Computed values

With DFT (PBEsol), we obtain for the neutral Li_{i} defect in HgMgTe2 [P-4m2] (32-atom supercell) a computed maximum bandgap in the neighbourhood of the Fermi energy of 0.602 eV and a computed highest occupied to lowest unoccupied eigenvalue gap of 0.000 eV.
Experiment gives Al0.2Ga0.8N (alloy, P63mc) an optical gap of 3.88 eV (film, 298 K, n-type, on sapphire, transmission cut-off near 320 nm, optical transmission). Calculations on AlGa4N5 [Imm2] with r2SCAN+D3(BJ)-ATM yield a computed maximum bandgap in the neighbourhood of the Fermi energy of 2.599 eV and a computed highest occupied to lowest unoccupied eigenvalue gap of 2.599 eV.
Measurements on GaLaO3 (Pnma) find a band gap of 4.4 eV. Calculations on rhombohedral perovskite GaLaO3 with DD-RSH-CAM yield a computed maximum bandgap in the neighbourhood of the Fermi energy of 6.793 eV and a computed highest occupied to lowest unoccupied eigenvalue gap of 6.793 eV.
With HSE06 hybrid DFT, we obtain for Eu substituting for Rb (next to 8 Rb and 6 Sb) in Rb5CuSb2 [R-3m] (1 in 20) (remark: doubtful) a computed maximum bandgap in the neighbourhood of the Fermi energy of 0.532 eV.
With r2SCAN+SOC, we obtain for the P_{As} defect (site 5 of 7) in As7Ga6In [Cm] (substitution level 1/21) a computed maximum bandgap in the neighbourhood of the Fermi energy of 0.424 eV and a computed highest occupied to lowest unoccupied eigenvalue gap of 0.424 eV.
With MVS, we obtain for the neutral In_{Al} defect in Al2Ga3InN6 [P31m] (36-atom supercell) a computed maximum bandgap in the neighbourhood of the Fermi energy of 2.720 eV and a computed highest occupied to lowest unoccupied eigenvalue gap of 2.720 eV.
As measured, undoped AgGaS2 (I-42d) has a band gap of 2.73 eV. Calculations on the Ca_{Ag} defect in chalcopyrite AgGaS2 [I-42d] (substitution level 1/8) with HSE06 hybrid DFT yield a computed maximum bandgap in the neighbourhood of the Fermi energy of 2.128 eV and a computed highest occupied to lowest unoccupied eigenvalue gap of 0.000 eV.
Calculations on the neutral V_{Ag} defect in Ag3C6CdKN6 [P312] (34-atom supercell) with HSE06 hybrid DFT yield a computed maximum bandgap in the neighbourhood of the Fermi energy of 2.515 eV, a computed highest occupied to lowest unoccupied eigenvalue gap of 0.731 eV, a total magnetic moment per cell of 1 Bohr magnetons and a largest atomic spin magnetic moment of 0.213 Bohr magnetons.
Calculations on the Se_{As} defect in a sheet of AsP3 (substitution level 1/12) with HSE06 hybrid DFT yield a computed maximum bandgap in the neighbourhood of the Fermi energy of 1.471 eV, a computed highest occupied to lowest unoccupied eigenvalue gap of 1.471 eV, a total magnetic moment per cell of 1 Bohr magnetons and a largest atomic spin magnetic moment of 0.373 Bohr magnetons.
Calculations on the I_{Te} defect in HgSTeZn [P63mc] (substitution level 1/8) with HSE06 hybrid DFT yield a computed maximum bandgap in the neighbourhood of the Fermi energy of 0.415 eV and a computed highest occupied to lowest unoccupied eigenvalue gap of 0.000 eV.
With DFT (PBEsol), we obtain for a neutral Cd-on-Sn antisite in CdZn3Sn2O8 [R-3m] (28-atom cell) (remark: doubtful) a computed maximum bandgap in the neighbourhood of the Fermi energy of 0.518 eV.
Calculations on Mn2Na3O6Sb [C2/m] with DFT-LDA yield a computed maximum bandgap in the neighbourhood of the Fermi energy of 0.313 eV and a computed highest occupied to lowest unoccupied eigenvalue gap of 0.313 eV.